DFT results

formula	symmetry	theory	result	lab value
langbeinite-type K2Ca2(SO4)3	P213	r2SCAN	field gradient Vzz (S) 0.30 ×10²¹ V/m²; field gradient's asymmetry (S) 0.45; quadrupole coupling size (S) 0.495 MHz; highest NQR line (S) 0.256 MHz	-
TaNbB	Cmcm	r2SCAN	field gradient Vzz (Ta) -5.19 ×10²¹ V/m²; field gradient's asymmetry (Ta) 0.16; quadrupole coupling size (Ta) 398 MHz; highest NQR line (Ta) 85.1 MHz; field gradient Vzz (Nb) 2.85 ×10²¹ V/m²; field gradient's asymmetry (Nb) 0.01	-
CaCo2SbN	Cmcm	r2SCAN	field gradient Vzz (Ca) 1.84 ×10²¹ V/m²; field gradient's asymmetry (Ca) 0.97; quadrupole coupling size (Ca) 1.81 MHz; highest NQR line (Ca) 0.349 MHz; field gradient Vzz (Co) 5.93 ×10²¹ V/m²; field gradient's asymmetry (Co) 0.78	-
brucite MDH	P-3m1	r2SCAN+rVV10	field gradient Vzz (Mg) 0.57 ×10²¹ V/m²; field gradient's asymmetry (Mg) 0.00; quadrupole coupling size (Mg) 2.72 MHz; highest NQR line (Mg) 0.817 MHz; field gradient Vzz (O) 12.8 ×10²¹ V/m²; field gradient's asymmetry (O) 0.00	quadrupole coupling 3.09 MHz (for Mg, for ²⁵Mg, by nuclear magnetic resonance)
Y6Mg23Si (yttrium magnesium silicide)	Fm-3m	r2SCAN	field gradient Vzz (Y) -1.35 ×10²¹ V/m²; field gradient's asymmetry (Y) 0.00; field gradient Vzz (Si) 0.00 ×10²¹ V/m²	-
NH4RbSO4	Pnma	r2SCAN	field gradient Vzz (Rb) -2.75 ×10²¹ V/m²; field gradient's asymmetry (Rb) 0.79; quadrupole coupling size (Rb) 8.88 MHz; highest NQR line (Rb) 4.88 MHz; field gradient Vzz (N) 0.72 ×10²¹ V/m²; field gradient's asymmetry (N) 0.68	-
V2NiSi (vanadium nickel silicide)	P4/mmm	r2SCAN	field gradient Vzz (V) 1.86 ×10²¹ V/m²; field gradient's asymmetry (V) 0.73; quadrupole coupling size (V) 2.34 MHz; highest NQR line (V) 0.473 MHz; field gradient Vzz (Ni) -4.67 ×10²¹ V/m²; field gradient's asymmetry (Ni) 0.00	-
MgTaCo2	P4/mmm	r2SCAN	field gradient Vzz (Mg) -0.87 ×10²¹ V/m²; field gradient's asymmetry (Mg) 0.00; quadrupole coupling size (Mg) 4.20 MHz; highest NQR line (Mg) 1.26 MHz; field gradient Vzz (Ta) 10.5 ×10²¹ V/m²; field gradient's asymmetry (Ta) 0.00	-
NaCo2F6 (sodium cobalt fluoride)	C2/m	r2SCAN+U	field gradient Vzz (Na) 0.24 ×10²¹ V/m²; field gradient's asymmetry (Na) 0.59; quadrupole coupling size (Na) 0.596 MHz; highest NQR line (Na) 0.315 MHz; field gradient Vzz (Co) 10.8 ×10²¹ V/m²; field gradient's asymmetry (Co) 0.80	-
SrY4Se6	Cmcm	r2SCAN+rVV10	field gradient Vzz (Sr) 5.95 ×10²¹ V/m²; field gradient's asymmetry (Sr) 0.35; quadrupole coupling size (Sr) 43.9 MHz; highest NQR line (Sr) 7.24 MHz	-
Y2Pd4SnGe3 (yttrium palladium tin germanide)	P-4m2	r2SCAN	field gradient Vzz (Y) 2.97 ×10²¹ V/m²; field gradient's asymmetry (Y) 0.27; field gradient Vzz (Sn) -13.3 ×10²¹ V/m²; field gradient's asymmetry (Sn) 0.00	-
intermetallic Rb2NaZnBi2	Ibam	r2SCAN+rVV10	field gradient Vzz (Rb) -1.91 ×10²¹ V/m²; field gradient's asymmetry (Rb) 0.32; quadrupole coupling size (Rb) 6.17 MHz; highest NQR line (Rb) 3.14 MHz; field gradient Vzz (Na) 0.88 ×10²¹ V/m²; field gradient's asymmetry (Na) 0.02	-